According to GGA-PBE, MnCo7 [Pmm2] (remark: doubtful) has a mean atomic volume of 10.8 Å3/atom.

According to PET-OMat-S (machine-learned potential), Na2CuClBr2 [P3m1] has a mean atomic volume of 23.3 Å3/atom.

At the SevenNet-0 (machine-learned potential) level, Sn2PbSi [R3m] (remark: doubtful: it relaxed to a cell whose proportions differ from the given one's by over 8%) shows a mean atomic volume of 33.3 Å3/atom.

According to MACE-MPA-0 (machine-learned potential), ScNbO4 [Cmmm] has a mean atomic volume of 12.3 Å3/atom.

According to GGA-PBE, AlB2-type NbB2 has a mean atomic volume of 9.3 Å3/atom.

At the PET-OMAD-S (machine-learned potential) level, YAlN2 [C2/m] shows a mean atomic volume of 13.8 Å3/atom.

At the GGA-PBEsol level, K3Re2OBr10 [I4/mmm] shows a mean atomic volume of 30.1 Å3/atom.

According to MACE-MPA-0 (machine-learned potential), EuH2 [P42/mnm] has a mean atomic volume of 17.3 Å3/atom. In the lab, EuH2 (Pnma) shows a volume of 14.20 Å³/atom (diffraction).

According to GGA-PBE, CdMn3Te4 [P-3m1] (+2% [11-20] uniaxial strain) (remark: not the ground state) has a mean atomic volume of 24.9 Å3/atom.

According to PBEsol+U+D4, ordered Mg0.5Zn0.5O [P3m1] has a mean atomic volume of 9.4 Å3/atom.

At the SevenNet-l3i5 (machine-learned potential) level, TiSiO4 [P2/c] (at 4 GPa) shows a mean atomic volume of 9.9 Å3/atom.

At the PW91 level, ordered CdTe0.5Se0.5 [P-4m2] ((001) biaxial strain, ε = -4.5%) shows a mean atomic volume of 31.8 Å3/atom.

According to GGA-PBEsol, Cd3SSeTe [P3m1] has a mean atomic volume of 28.8 Å3/atom.

According to PET-OMat-S (machine-learned potential), ScGaSb2 [C2221] has a mean atomic volume of 23.9 Å3/atom.

At the MACE-MPA-0 (machine-learned potential) level, MgZn5O6 [Cm] (+1.2% [001] uniaxial strain) shows a mean atomic volume of 12.4 Å3/atom.

According to GGA-PBE, CuInAl4S8 [R3m] (-1.5% biaxial strain in the (11-20) plane) has a mean atomic volume of 18.5 Å3/atom.

According to GGA-PBEsol, Ag3In4 [I4/mmm] (-0.75% [001] uniaxial strain) has a mean atomic volume of 21.3 Å3/atom.

At the GGA-PBEsol level, Cu2Co3Ni3 [P-4m2] shows a mean atomic volume of 10.6 Å3/atom.

According to GGA-PBE, ordered W0.5Mo0.5N [P63/mmc] ((0001) biaxial strain, ε = +1.5%) has a mean atomic volume of 10.4 Å3/atom.

According to rev-vdW-DF2, SiMo4Ge7 [Pm] (-0.5% biaxial strain in the (001) plane) has a mean atomic volume of 15.9 Å3/atom.

At the GGA-PBEsol level, ScTaO4 [P-4m2] (at 6 GPa) shows a mean atomic volume of 10.1 Å3/atom.

According to SevenNet-0 (machine-learned potential), ScCu2InO4 [P2/m] (-1.5% uniaxial strain along [100]) has a mean atomic volume of 13.6 Å3/atom.

At the r2SCAN+rVV10 level, VReS4 [P-6m2] (at 6 GPa) shows a mean atomic volume of 15.7 Å3/atom.

According to PBE+D3(BJ), In2Ga3AlP6 [P3m1] has a mean atomic volume of 22.4 Å3/atom.

At the GGA-PBE level, Co2SbAsS2 [P21] (+1.6% biaxial strain in the (001) plane) shows a mean atomic volume of 16.0 Å3/atom.

At the GGA-PBE level, LiMg2Pt [Fm-3m] shows a mean atomic volume of 16.6 Å3/atom.

According to PBE+D3(BJ), SnGeSSe3 [P3m1] (+1% [1-100] uniaxial strain) has a mean atomic volume of 23.3 Å3/atom.

According to PBEsol+D3, ordered Cd0.25Zn0.75O [Cm] ((001) biaxial strain, ε = +2.4%) has a mean atomic volume of 12.8 Å3/atom.

According to GGA-PBE, TaNb3As2Bi2 [Pmm2] has a mean atomic volume of 20.9 Å3/atom.

According to WC, cubic KAlO2 has a mean atomic volume of 16.1 Å3/atom. In experiments on KAlO2 (Pbca), the volume is 14.35 Å³/atom (diffraction).

According to GGA-PBEsol, α-LiGaO2 [R-3m] (-0.5% [0001] uniaxial strain) has a mean atomic volume of 8.8 Å3/atom. In the lab, unstrained LiGaO2 (Pna21) shows a volume of 10.75 Å³/atom (diffraction).

At the MACE-MPA-0 (machine-learned potential) level, Ti2IrCu [P4/mmm] shows a mean atomic volume of 14.7 Å3/atom.